According to r²SCAN+D3(BJ), phenanthrene (C14H10) (P = 6 GPa) has a lattice parameter along the a axis of 7.548 Å, a unit-cell parameter b of 5.458 Å, a lattice constant c of 8.761 Å, a ρ of 1.645 g/cc, a ⟨d_NN⟩ of 1.131 Å and a smallest first-neighbour distance of carbon of 1.073 Å. As measured, C14H10 (P21) has a = 8.474, b = 6.172, c = 9.48 Å (299 K, X-ray diffraction, on the paper's own axes).
At the r²SCAN level, hexagonal HfTiGe (P-62m, hexagonal) shows an average volume per atom of 18 A^3/atom.
According to PBE0-1/3, Li4CdN2 (C2/m) (+2.4% biaxial strain in the (0001) plane, other dimensions held) has an absorption edge at α = 10 μm⁻¹ of 4.069 eV, a reflectance (589 nm) of 15.67 %, an index of refraction n for 589 nm light of 2.311, an index of refraction n for 193 nm light of 1.920 and an extinction coefficient k at 193 nm of 1.260.
At the r²SCAN+rVV10 level, triclinic C6H16CoN10O8 (P-1, triclinic) (biaxial ε_∥ = +3.6%, (001) plane) shows a total magnetic moment per atom of 0.1 μB/atom.
At the M06-SX level, trigonal PtAgCuAl5 (P3m1, trigonal) shows a computed band gap E_g of 0.0 eV.
At the PET-OMAD-S (machine-learned potential) level, rhombohedral InAlSb2 (R3m, rhombohedral) (+2% biaxial (0001) strain at constant perpendicular cell length) shows a strain energy of 9.102 meV atom⁻¹ and a mean biaxial stress (tension positive) of 2.113 GPa.
At the HSE12s+SOC level, monoclinic C6H8Cl2N2Ni (P2/c, monoclinic) shows a computed band gap E_g of 4.3 eV.
According to HSE06+D3(BJ), triclinic CH6N3O4Re (P-1, triclinic) (P = 2 GPa) has a computed band gap E_g of 4.6 eV.